First-principles data

Ce3GaN (space group Pm-3m) by AM05 → C$_{44}$ 39.64 GPa, maximum local spin moment 0.499 μ_B, Voigt-Reuss-Hill Poisson ratio ν$_{VRH}$ 0.244, polycrystalline longitudinal elastic wave velocity v$_l$ 4.376 km s⁻¹, polycrystalline shear wave velocity 2.546 km s⁻¹, Debye temperature derived from elastic moduli 302.1 K
LaCuSn (space group P6$_3$mc, No. 186) by r2SCAN (remark: doubtful: this method may have relaxed the cell to another structure than the given one) → lowest zone-centre optic mode frequency (negative when imaginary) 24.75 1/cm
LiLa2AuO2Se2 (space group P-4m2), +2.4% biaxial strain in the (001) plane by r2SCAN → energy relative to the unstrained structure 8.823 meV atom⁻¹, ⟨σ$_∥$⟩ (tension positive) 2.944 GPa
SrMg$_5$N$_2$Sb$_2$ (space group I4/mmm, No. 139) by B3PW91 → calculated bandgap 1.2 eV
NaMgAsO$_4$ (space group I$\bar{4}$, No. 82) by SevenNet-0 (machine-learned potential) → C$_{44}$ 21.42 GPa, Voigt-Reuss-Hill Poisson ratio ν$_{VRH}$ 0.313, polycrystalline longitudinal elastic wave velocity v$_l$ 4.855 km s⁻¹, polycrystalline shear wave velocity 2.533 km s⁻¹, Debye temperature derived from elastic moduli 335.7 K
Ti$_4$Pt$_4$In$_2$BiSb (space group I$\bar{4}$, No. 82), uniaxial strain ∥ [110]: +4.5%, transverse dimensions constant by PBEsol (remark: doubtful) → direction-averaged optical dielectric constant 23.55, n$_∞$ (orientational average) 4.853
Sc$_2$MnAuC (space group P4/mmm, No. 123), external pressure of 6 GPa by HSE06 (remark: not the ground state) → average DOS within approximately ±0.2 eV of the Fermi level 0.287 states/eV per atom, near-E$_F$ spin polarization 24.05 %, maximum local spin moment 3.566 μ_B
LaSO (space group I4/mmm, No. 139) by PET-OMAD-S+D3(BJ) (machine-learned potential) → V/N 19 Å^3/atom; vs measured: LaSO (Cmce): volume 19.43 Å³/atom (diffraction)
Hf$_2$ZrSSe$_5$ (space group Cm, No. 8), under biaxial strain of -2% in the (001) plane by rVV10 → energy relative to the unstrained structure 8.715 meV atom⁻¹, ⟨σ$_∥$⟩ (tension positive) -2.834 GPa
Hf$_4$PtPd (space group P4/mmm, No. 123), uniaxially strained by +2.4% along [001] by PBEsol (remark: without LO-TO splitting) → highest Γ-point phonon frequency 171 1/cm
CrAuSe$_4$ (space group P2/m, No. 10) by r2SCAN+rVV10 → formation energy from the elements -0.4 eV per atom
YNbSe4 (space group C2/c) by PBEsol (remark: without LO-TO splitting) → highest Γ-point phonon frequency 276 1/cm
HfSnSe$_3$S (space group Cm, No. 8) by r2SCAN+D3(BJ) → avg. distance from S to its 3 NNs 2.572 Å, avg. distance from Se to its 3 NNs 2.682 Å
Ga$_2$Al$_2$BP$_5$ (space group R3m, No. 160), under biaxial strain of +0.5% in the (10$\bar{1}$0) plane by PET-OMat-S+D3(BJ) (machine-learned potential) → V/N 19 Å^3/atom
Zn$_5$S$_2$Te$_3$ (space group Imm2, No. 44) by N12 → m$_e$* 0.12 m0
AgPbP (space group R3m, No. 160) by PBEsol → VRH shear modulus G 13.15 GPa, Young's modulus E in the Hill approximation 35.61 GPa, C$_{11}$ 54.16 GPa, C$_{12}$ 17.44 GPa, C$_{13}$ 24.53 GPa
Na$_3$Ag$_3$As$_2$ (space group R$\bar{3}$m, No. 166) by evGW0@PBEsol → calculated bandgap 0.6 eV
Lu$_2$N (space group P$\bar{3}$m1, No. 164) by PBEsol → ρλ figure of merit for basal-plane transport 12.57 10⁻¹⁶ Ω m², bulk resistivity × MFP, c direction 14.72 10⁻¹⁶ Ω m²
GeBi$_2$Te$_4$ (space group R$\bar{3}$m, No. 166), uniaxial strain ∥ [1$\bar{1}$00]: -3.6%, transverse dimensions constant by rVV10 → lowest zone-centre optic mode frequency (negative when imaginary) 18.71 1/cm
Pb3Se4 (space group C2/m) by r2SCAN → V/N 30 Å^3/atom
SrAgO$_2$ (space group P4/mmm, No. 123), uniaxially strained by -0.8% along [001] by LDA → average DOS within approximately ±0.2 eV of the Fermi level 0.165 states/eV per atom, average electron speed at the Fermi level 7.814 10⁵ m/s, energy relative to the unstrained structure 0.427 meV atom⁻¹, stress along the uniaxial loading direction (positive for tension) -1.221 GPa
ZrIr$_7$ (space group Fm$\bar{3}$m, No. 225) by HSE06 → average DOS within approximately ±0.2 eV of the Fermi level 0.709 states/eV per atom
GeSi9C2 (space group Pmm2), +0.8% uniaxial strain along [100] by PET-MAD-S 1.6 (machine-learned potential) → lowest zone-centre optic mode frequency (negative when imaginary) 87.96 1/cm
ZrNbC$_2$ (space group R$\bar{3}$m, No. 166) by r2SCAN-L → average DOS within approximately ±0.2 eV of the Fermi level 0.326 states/eV per atom, average electron speed at the Fermi level 6.211 10⁵ m/s